compound; space group; case; measured; functional; remark; highest optical phonon frequency at Γ [cm^-1]
TeMoO6; P4/mbm; -; -; MACE-MPA-0 (machine-learned potential); without LO-TO splitting; 989
Cs2F6FeNa; Fm-3m; -; -; SevenNet-l3i5 (machine-learned potential); without LO-TO splitting; 452
ordered TiSi0.5Ge0.5; P-6m2; under biaxial strain of -2.4% in the (0001) plane; -; PBEsol; without LO-TO splitting; 421
ordered InP0.5As0.5; P-4m2; +0.75% [001] uniaxial strain; -; GFN1-xTB (tight binding); without LO-TO splitting; 325
cubic InN; -; -; InN (F-43m): highest zone-centre phonon = 457 cm⁻¹ (film, Raman scattering); PET-OMat-S (machine-learned potential); without LO-TO splitting; 434
Al3Cu; C2/m; -; -; RPBE; without LO-TO splitting; 349
GaN3ScY; Imm2; lattice parameters set to YScInN3 values; -; LDA; without LO-TO splitting; 535
α-AlLiO2; R-3m; -; -; r2SCAN; without LO-TO splitting; 733
ScPtNiSi2; I4mm; -; -; MACE-MPA-0 (machine-learned potential); without LO-TO splitting; 356
ClNi2P; P-4m2; +3% (001) biaxial strain, out-of-plane dimension fixed; -; WC; without LO-TO splitting; 477
O5RuW; Pmma; -; -; PET-OMat-S (machine-learned potential); without LO-TO splitting; 790
PdIn; Pm-3m; -; -; PET-MAD-S 1.6 (machine-learned potential); without LO-TO splitting; 133